Calculated properties

Ti3Mo3Cu7 [R3m, #160]; PET-OMat-S (machine-learned potential); volume: 13.7 Å³/atom
Ru2Cu [Fm-3m, #225]; GGA-PBE; volume: 15.1 Å³/atom
Ga6P5As [C222]; PET-OMAD-S (machine-learned potential); volume: 20.5 Å³/atom
Si11GeN16 [P1], +1% uniaxial strain along [001]; SevenNet-l3i5+D3(BJ) (machine-learned potential); volume: 10.7 Å³/atom
Cd3HgS3Se [P3m1, #156]; Stillinger-Weber (force field); volume: 25.6 Å³/atom
Al4SbN3 [Cm, #8]; r²SCAN; volume: 14.8 Å³/atom
InB3Al2N6 [Cm, #8]; PET-MAD-S 1.6 (machine-learned potential); volume: 9.0 Å³/atom
In2Ga2SSe3 [P3m1, #156], uniaxial [1-100] strain of +1%; PBE+D3(BJ); volume: 26.1 Å³/atom
Sc4InN5 [I4/mmm]; GGA-PBE; volume: 11.9 Å³/atom
SiO2 [C2/c]; PET-OMAD-S+D3(BJ) (machine-learned potential); volume: 13.9 Å³/atom; vs measured: SiO2 (P3221): volume 12.56 Å³/atom (diffraction)
C14 YOs2 [P63/mmc], -4.5% biaxial strain in the (0001) plane; PET-OMAD-S (machine-learned potential); volume: 16.8 Å³/atom
VOSe [Pmn2_1, #31]; GGA-PBEsol; volume: 14.5 Å³/atom